Computed values

| Crystal | Space group | Case | Method | Remark | Result | experimental value |
|---|---|---|---|---|---|---|
| NaCl-type SnSe | - | - | PW91 | - | incompressibility 49 GPa | SnSe (alpha-SnSe, GeS type, orthorhombic Pnma): bulk modulus = 31.1 GPa (synchrotron powder XRD in DAC) |
| hexagonal HfMoN2 | P-6m2 | +1% (0001) biaxial strain | PET-MAD-S 1.6 (machine-learned potential) | - | mean atomic volume 11 Å³ per atom | - |
| TiTaS2Te2 | - | free-standing 2D crystal, under an in-plane biaxial strain of +1% | PBEsol | - | DOS within ~0.2 eV of EF 0.592 states/eV per atom; strain energy per atom 1.708 meV per atom; mean in-plane stress (σxx + σyy)/2 (negative in compression) 0.832 N/m | - |
| orthorhombic CoFe | Cmmm | uniaxial [001] strain of +2.25% | LDA | - | calculated band-gap energy 0.0 eV | unstrained CoFe (phase not stated): band gap = 0 eV (metallic, no gap) |
| orthorhombic BaPbO2 | Pma2 | uniaxial [100] strain of +2% | HSE06@PBE | - | calculated band-gap energy 2.4 eV | - |
| Y2ScInN4 | Cm | -1.5% uniaxial strain along [100] | PBE | - | hole effective mass (harmonic mean over directions) 0.616 mₑ; strain energy per atom 2.802 meV per atom; applied uniaxial stress (σ > 0 for tension) -4.281 GPa | - |
| spinel ZnAl2Se4 | - | in the ZnMn2Se4 lattice | r2SCAN | - | calculated minimum direct band gap 2.052 eV | unstrained ZnAl2Se4 (I-4): band gap = 3.68 eV (single crystal, 10 K, direct, from A exciton series limit, E\|\|c, excitonic reflection spectra) |
| monoclinic Ga6AlSb7 | Cm | - | PBE+D3 | doubtful: it includes the strain energy of another functional's geometry | ΔEf -0.2 eV atom⁻¹ | - |
| Mn2CoNi | Pmmm | +2.25% biaxial strain in the (100) plane, other dimensions held | WC | - | calculated band-gap energy 0.0 eV | - |
| VSeTe | - | free-standing 2D crystal | PBE | - | maximum local spin moment 0.971 μB | - |
| HfTiO4 | Pmc21 | - | r2SCAN | - | calculated band-gap energy 3.2 eV | HfTiO4 (orthorhombic, Pbcn): optical gap = 3.42 eV (film, as deposited, indirect allowed transition, XPS Hf:Ti 0.48:0.52, optical absorption) |
| hexagonal WMo3Se8 | P-6m2 | in the WMo3S8 lattice | HSE06@PBE | - | calculated band-gap energy 0.9 eV | - |
| cubic LiAg2Ga | Fm-3m | - | PBE+D3 | - | softest optical mode frequency at q = 0 (negative if unstable) 101.2 cm^-1 | - |
| rhombohedral Sr3Cr2O6 | R-3c | - | r2SCAN | - | maximum local spin moment 2.800 μB | - |
| rhombohedral B4Ge | R-3m | - | LDA | - | mean atomic volume 9 Å³ per atom | - |
| hcp Al | P63/mmc | initially HCP | LDA | - | incompressibility 81 GPa | Al (phase not stated): bulk modulus = 78.6 GPa (140 K) |